Compound, Space group, System, Functional, Remark, Computed band-gap energy [eV], measured
monoclinic AlGaO₃, "C2/m, no. 12", -, HSE06@PBE, -, 5.16, "AlGaO3 (alloy, R-3c): band gap = 6.45 eV (film, XPS energy-loss onset)"
(001)-oriented MoP₄ surface, "C2/c, no. 15", 5.4 Å thick film, PBE, -, 0.00, -
(100)-oriented Ga₄AlSb₅ surface, "Imm2, no. 44", 8.8 Å thick film, LDA, -, 0.66, "Al0.2Ga0.8Sb (alloy, F-43m): band gap = 0.94 eV (300 K, cast ingot, p-type 8.6e17 to 2.8e18 cm-3, optical)"
Zr3TiSe8, Pmm2, "sheet, 2 layers", r2SCAN+D3(BJ), -, 0.49, -
PbF₄, "I4/mmm, no. 139", "2D sheet, N = 2 layers", PBE+D3(BJ), -, 2.29, -
GeSiO4, Cmmm, "(010) surface, 12.3 Å film", HSE06@PBE, -, 4.05, -
MgCoO2, Pmn21, "(100) surface, 6.6 Å film", PBE, not the ground state; doubtful: the gap is so narrow that the bands may be crossed or inverted, 0.10, -
(100)-oriented Ga₃PAs₂ surface, "Imm2, no. 44", 7.9 Å thick film, HSE06@PBE, -, 1.72, -
(11-20)-oriented MgCdZn₂O₄ surface, "P3m1, no. 156", 6.6 Å thick film, PBEsol, -, 1.28, -
Mg₂GeSiN₄, "Pc, no. 7", -, PBE0@PBE, -, 5.28, -
SnSe₂, -, 2D sheet, HSE06@PBE, -, 1.39, -
AgCu₂, "P-3m1, no. 164", -, PBEsol, -, 0.00, -
C49 HfSi2, Cmcm, -, PW91, -, 0.00, "band gap = 0 eV (metallic, no gap)"
Ta2WPtSiGe3, Pm, -, PBE, -, 0.00, -
Zn₂In₃GaTe₈, "C2, no. 5", -, HSEsol, -, 1.58, -
(110)-oriented CdO surface, "F-43m, no. 216", 9.0 Å thick film, HSE06+D3(BJ), -, 1.60, bulk CdO (Fm-3m): band gap = 0.8 eV